First-principles data

DSH run on tetragonal Na₂PS₄Tl [I4̄2m] finished: calculated Eg^dir = 4.513 eV
DFT-PBEsol run on chalcopyrite ZnGeAs2 [I-42d], at 1 GPa finished: V/N = 22.1 Å³ per atom [measured: ZnGeAs2 (I-42d) at ambient pressure: volume 22.40 Å³/atom (diffraction)]
TM run on orthorhombic BaHg₄Sr₂ [Immm] finished: calculated VBM–CBM gap = 0.00 eV
HISS run on orthorhombic Ag₂Ba [Imma], on the lattice of BaZn2 finished: calculated VBM–CBM gap = 0.00 eV
GW (G0W0@r2SCAN) run on triclinic C₃₄H₄₄ [P1̄] finished: calculated Eg^dir = 3.326 eV
DFT-PBEsol run on LaTlInYSe4 [P2/m], on the lattice of LaTlInBiSe4 finished: calculated VBM–CBM gap = 0.72 eV
DFT (r2SCAN) run on orthorhombic CoFe₅Pt₆ [Immm] finished: net spin moment = 1.69 Bohr magnetons per atom
DFT (LDA) run on trigonal ordered Sn₀.₅Ge₀.₅C₂ [P3m1] finished: DOS within ~0.4 eV of EF = 0.227 states/eV per atom
revPBE0 run on monoclinic H₂ILi [P2₁/m], +1.5% biaxial strain in the (001) plane finished: calculated VBM–CBM gap = 6.66 eV
evGW0@r2SCAN run on Ba2ZnO3 [Immm], +2% uniaxial strain along [100], other dimensions held finished: calculated Eg^dir = 2.119 eV
SevenNet-0 (machine-learned potential) run on tetragonal CCo₂RhZn [P4/mmm] finished: V/N = 11.3 Å³ per atom
SevenNet-0 (machine-learned potential) run on tetragonal ordered Mg₀.₅Zn₀.₅Pd [P4/mmm], P4/mmm order with 33% unlike pairs finished: V/N = 15.4 Å³ per atom
DFT-PBEsol run on rhombohedral Pb₇S₃Se₃Te [R3m] (remark: doubtful: the gap is so narrow that the bands may be inverted) finished: CBM effective mass = 0.11 m_e
GW (G0W0@PBE) run on orthorhombic NaO₇S₂Ta [Cmcm] finished: calculated VBM–CBM gap = 4.76 eV
SevenNet-0 (machine-learned potential) run on rhombohedral BaGaLiPd [R3m] finished: K0 = 39 GPa
PET-OMAD-S (machine-learned potential) run on A15 CoV₃, -2% uniaxial strain along [001] finished: V/N = 12.0 Å³ per atom
evGW@r2SCAN run on orthorhombic zinc metatitanate (ZnTiO₃) [Pnma] finished: calculated VBM–CBM gap = 4.54 eV [measured: ZnTiO3 (R-3): band gap 3.1 eV]
DFT (r2SCAN) run on orthorhombic Cu₃InO₆ [Cmmm] (remark: doubtful) finished: heat of formation = -0.90 eV/atom
PET-OMat-S (machine-learned potential) run on BaAuSn [Pmmm] (remark: without LO-TO splitting) finished: top zone-centre optical mode = 151 cm-1
rSCAN run on L12 FePt₃ [Pm3̄m] (remark: not the ground state) finished: net spin moment = 1.19 Bohr magnetons per atom [measured: FePt3 (disordered fcc, Fm-3m): saturation moment per atom 1 μB (disordered by cold working, low temperature)]
PET-OMat-S (machine-learned potential) run on orthorhombic AgIn₄LiPb₂Sr₂ [Amm2] finished: heat of formation = -0.33 eV/atom
hybrid DFT (HSE06) run on tetragonal CdRb₂SiTe₄ [I4̄2m] finished: calculated VBM–CBM gap = 2.06 eV
DFT (r2SCAN) run on PdNi2AsTe [P21/m] finished: heat of formation = -0.30 eV/atom
DFT-PBEsol run on monoclinic ordered In₀.₈Al₀.₂P₀.₄Sb₀.₆ [C2], +1.8% shear strain between [001] and [010] (remark: doubtful: the gap is so narrow that the bands may be inverted) finished: CBM effective mass = 0.03 m_e
MACE-MPA-0 (machine-learned potential) run on Cd2Zn5S7 [R3m] finished: V/N = 21.8 Å³ per atom
PET-OMAD-S (machine-learned potential) run on alpha-magnesium pyrovanadate, -1% uniaxial strain along [010] finished: V/N = 11.7 Å³ per atom [measured: unstrained Mg2V2O7 (P21/c): volume 11.74 Å³/atom (diffraction)]
DFT (r2SCAN) run on tetragonal PPt₅Ti [P4/mmm], +2% biaxial strain in the (001) plane finished: DOS within ~0.2 eV of EF = 0.623 states/eV per atom, avg. in-plane stress (+ = tension) = 5.840 GPa
MACE-MPA-0 (machine-learned potential) run on orthorhombic RhW [Amm2] finished: maximum zone-centre phonon frequency ω_max of the modelled cell = 193.1 cm-1
SevenNet-l3i5 (machine-learned potential) run on monoclinic KLiO₂Zn [C2/m], +3.6% uniaxial strain along [001] finished: energy difference ΔE with respect to the unstrained lattice = 4.833 meV atom⁻¹, stress along the uniaxial loading direction (positive for tension) = 3.138 GPa
hybrid DFT (HSE06) run on tetragonal AgFRaS [P4/nmm], +1.5% uniaxial strain along [001] finished: calculated VBM–CBM gap = 2.26 eV
PET-OMat-S (machine-learned potential) run on cubic FeNiTiZn [F4̄3m] finished: polycrystalline longitudinal sound velocity = 5.896 km s⁻¹, polycrystalline shear wave velocity = 3.155 km s⁻¹, θD from the mean sound velocity = 453.0 K
r2SCAN+D3(BJ) run on hexagonal close-packed argon finished: CBM effective mass = 0.57 m_e [measured: Ar (solid, Fm-3m): electron mass 0.5 m_e (from Wannier series of Xe impurity, impurity exciton spectra)]